DFT results

Q: What does r2SCAN give for the (111) surface of MnCu3 (space group Pm-3m)?
A: The specific surface energy is 1.45 J/m^2.

Task: estimate the r2SCAN result for C14 TiFe₂.
Answer: highest magnetic moment on any atom 2.56 μ_B, magnetization 1.00 T and modulus of the electron spin polarization P(E_F) 11 %
Experimentally, TiFe2 (P63/mmc) has an ordered moment of 1.4 μB (for Fe, the largest, on the 6h site, at 4 K).

Q: What does r2SCAN+rVV10 give for Ba₄SnS₅ (space group R-3m)?
A: The formation energy per atom is -2.02 eV/atom.

Task: estimate the r2SCAN result for Ba2SrIr (space group Immm).
Answer: magnetization M 0.00 μ_B/atom

Task: estimate the r2SCAN result for MAX-phase Ti₂GeC.
Answer: modulus of elasticity in shear 114 GPa and E-modulus 279 GPa

Q: What does r2SCAN+rVV10 give for LiYAsH (space group P4/nmm)?
A: The modulus of elasticity in shear is 52 GPa and the E-modulus is 126 GPa.

Q: What does r2SCAN give for VFeP (space group Pnma)?
A: The magnetization M is 0.00 μ_B/atom.

Task: estimate the r2SCAN result for Rh₂O₃ (space group R-3c).
Answer: modulus of elasticity in shear 112 GPa and E-modulus 293 GPa

Task: estimate the PBEsol+DMFT at 600 K with a fixed double counting, paramagnetic result for ZrTiMo (space group Imma).
Answer: paramagnetic DMFT band gap 0.0 eV, correlation-induced mass enhancement calculated with DMFT 1.09, linear specific-heat coefficient γ (DMFT, per f.u.) 8.6 mJ/(mol K²), instantaneous local moment from dynamical mean-field theory 1.753 μ_B and long-time local moment from DMFT 0.13 μ_B

Q: What does r2SCAN give for ordered Mg₀.₅Hg₀.₅O (space group R-3m)?
A: The total (electronic + ionic) dielectric constant is 8.2.

Q: What does r2SCAN+rVV10 give for NaAlH₄ (space group I4₁/a)?
A: The H₂ release energy is 0.31 eV per molecule.

Task: estimate the r2SCAN result for MnPd3Cu4 (space group Immm).
Answer: average volume per atom 13.2 Å³/atom

Q: What does r2SCAN give for four-layer hexagonal BaRuO₃?
A: The average volume per atom is 13.7 Å³/atom.
As measured, BaRuO3 (R-3m) has a volume of 13.78 Å³/atom (diffraction).

Q: What does r2SCAN+U give for Fe₂Mo₃O₁₂ (space group Pbcn)?
A: The magnetization M is 0.00 μ_B/atom.

Task: estimate the r2SCAN result for MgS2O7 (space group P-1).
Answer: crystal density 2.46 g/cm³, energy above the convex hull of competing phases -72 meV per atom and atomization energy per atom 4.54 eV/atom

Q: What does r2SCAN give for ordered Hf₁.₅Zr₀.₅C (space group R-3m)?
A: The modulus of elasticity in shear is 66 GPa and the E-modulus is 171 GPa.